Computed values

Calculations on thorite (ThSiO4) with r2SCAN yield a volume of 13.5 Å³/atom. In experiments on it, the volume is 13.45 Å³/atom (diffraction).
Calculations on YCu2Al [No. 225] with r2SCAN yield a phonon-limited resistivity at 300 K along the best direction in r2SCAN, with any correction for spin-orbit coupling of 27.64 μΩ cm.
Calculations on SrRhBi [No. 14] with r²SCAN+rVV10 yield a volume of 27.1 Å³/atom.
With r²SCAN, with independent particles, we obtain for CoNiPt2 [No. 123] a film's extinction coefficient k at 365 nm of 3.13 and a film's refractive index n at 365 nm of 1.72.
With DD-r²SCANH with spin-orbit coupling, we obtain for Ca3PbSe4 [No. 47] an excess of the least direct gap over the band gap by DD-r2SCANH of 0.00 eV.
Calculations on MgTa2O6 [No. 62] with HSE06 yield a formation energy of -2.91 eV/atom.
Calculations on Ga2SiTe [No. 122] with HSEsol yield a volume of 25.2 Å³/atom.
Calculations on Li3CaGa2 [Cmcm] with PBEsol yield a density of 2.90 g/cm³, an energy above competing phases of 20 meV/atom and a states at Fermi level of 0.45 per eV per atom.
With r²SCAN+U, we obtain for KNiIO6 [P312] a formation energy of -0.87 eV/atom.
Calculations on SrAlSi [No. 187] (gap: HSE06, wavelength: 365, period: 100, width: 30, height: 150) with Meep, on PBEsol yield a wire-grid extinction ratio at 365 nm of 36.0 dB and a wire-grid transmittance at 365 nm of 64 %.
With Boltzmann equation in PET-OMat, on a structure that the potential relaxed and DFT didn't, we obtain for Y6Pt2C [P21/c] (temperature: 300) (remark: without scattering by electrons; metallic, and in good metals electrons carry most of the heat; the lattice part leaves out scattering by electrons, so may be too high) a lattice thermal conductivity along b at 300 K by the Boltzmann equation in a learned potential of 0.95 W/(m K) and a lattice thermal conductivity along c at 300 K by the Boltzmann equation in a learned potential of 0.92 W/(m K).
With Meep, on r²SCAN, we obtain for ScPb [No. 141] a wire-grid extinction ratio at 365 nm of 28.5 dB and a wire-grid transmittance at 365 nm of 68 %.
With r2SCAN, we obtain for Sr3Ir2O7 [No. 13] a depth of absorption at 30.4 nm by TDDFT of 12.9 nm, a depth of absorption at 58.4 nm by TDDFT of 8.6 nm, a reflectance at 30.4 nm by TDDFT of 2.77 % and a reflectance at 58.4 nm by TDDFT of 6.6 %.
With HSE06, we obtain for LuBi2O4Br [P4/mmm] a theoretical band gap of 2.32 eV.
Calculations on double perovskite LiLa2TaO6 with r2SCAN yield a volume of 12.9 Å³/atom.
Calculations on CsY3Cu2Te6 [No. 12] with r2SCAN yield a formation energy of -1.29 eV/atom.
With strained cells' stresses (r²SCAN), we obtain for half-Heusler HfPdSn [No. 216] a longitudinal modulus, as AMSET was given it of 222 GPa.
With r2SCAN, we obtain for the (10-11) facet of HfTa3C2 [No. 164] a surface energy of 2.60 J/m2.
With strained cells' levels (r²SCAN, without spin-orbit coupling), we obtain for ZrSnO3 [No. 148] a holes' deformation potential of 1.9 eV.
Calculations on Ga11O15N [No. 1] with r2SCAN yield a shear modulus of 90 GPa and a Young's modulus of 234 GPa.
Calculations on the (21-30) surface of Ti6Si2B [P-62m] with r2SCAN yield a surface energy of 2.52 J/m2.
Calculations on Pd3Tl2S2 [No. 166] with G₀W₀@r²SCAN yield a lifetime of electrons at 2 eV by G0W0 of 7.2 fs, an inelastic mean free path of electrons at 2 eV by G0W0 of 5.4 nm, an inelastic mean free path of electrons at 5 eV by G0W0 of 1.11 nm, a lifetime of holes at 2 eV by G0W0 of 4.0 fs and an inelastic mean free path of holes at 2 eV by G0W0 of 0.6 nm.
With Boltzmann equation in r²SCAN+rVV10, with Si's mass set to 118.7, we obtain for ZrSiTe4 [Cmc21] (temperature: 300, mass of: Si, mass: 118.7) a share of the lattice thermal conductivity that is tunnelling between modes at 300 K by the Boltzmann equation in r2SCAN, with one element's mass changed of 1.00 %, a share of the heat-carrying phonons' scattering that is by four-phonon collisions at 300 K by the Boltzmann equation in r2SCAN, with one element's mass changed of 4.0 %, a free path beyond which half of the heat is carried at 300 K by the Boltzmann equation in r2SCAN, with one element's mass changed of 55.4 nm, a lattice thermal conductivity along a at 300 K by the Boltzmann equation in r2SCAN, with one element's mass changed of 8.09 W/(m K), a lattice thermal conductivity along b at 300 K by the Boltzmann equation in r2SCAN, with one element's mass changed of 1.05 W/(m K) and a lattice thermal conductivity along c at 300 K by the Boltzmann equation in r2SCAN, with one element's mass changed of 3.22 W/(m K).
With r2SCAN, we obtain for CdGa10O16 [No. 160] a formation energy of -1.98 eV/atom.
Calculations on Y2CF2 [No. 164] with Meep, on r²SCAN with the gap of HSE06 yield a wire-grid extinction ratio at 193 nm of 26.9 dB and a wire-grid transmittance at 193 nm of 31 %.
Calculations on B4 MgS with r2SCAN yield a largest coupling of a longitudinal thickness vibration of 6.9 %, a largest longitudinal piezoelectric strain coefficient of 12.7 pC/N, a largest longitudinal piezoelectric stress coefficient of 0.62 C/m², a largest transverse coefficient e31,f of a clamped film of 0.56 C/m², a largest longitudinal piezoelectric voltage coefficient of 180.2 mV m/N and a largest harvesting figure e31,f²/ε of 5.0 GPa.
Calculations on Fe3CrV4O16 [No. 10] with r²SCAN+U, with HSE06's ε∞ yield a static dielectric constant of 12.9.
With r2SCAN, we obtain for Ca3InO [No. 221] a formation energy of -1.57 eV/atom.
With Eliashberg theory (on r²SCAN's linear response, with PBEsol's spin-orbit correction), we obtain for PtTe [No. 166] a product of λ and the phonons' mean square energy in r2SCAN, with any correction for spin-orbit coupling of 65 meV² and a logarithmic mean energy of the phonons that couple of 9.5 meV.
With r2SCAN, we obtain for LiCa3Ga3 [No. 12] a spin polarisation of the current, negative for the minority spin of 0.00 %, a lowest plasma frequency of any direction of 1.90 eV, a highest plasma frequency of any direction of 3.16 eV, a resistivity times mean free path of 24.2 10⁻¹⁶ Ω m², a resistivity times mean free path, along the best axis of 19.3 10⁻¹⁶ Ω m² and a resistivity times mean free path, along the worst axis of 48.7 10⁻¹⁶ Ω m².
Calculations on Sc2TaCo3 [No. 164] with r²SCAN+rVV10 yield a density of 8.33 g/cm³, an energy above competing phases of 9 meV/atom, a cohesive energy of 5.58 eV/atom and a states at Fermi level of 0.36 per eV per atom.
With r²SCAN+rVV10, we obtain for Bi3TeSe2 [P-3m1] a free path beyond which half of the heat is carried at 300 K by the Boltzmann equation in r2SCAN of 18.9 nm and a share of the heat-carrying phonons' scattering that is by four-phonon collisions at 300 K by the Boltzmann equation in r2SCAN of 9.2 %.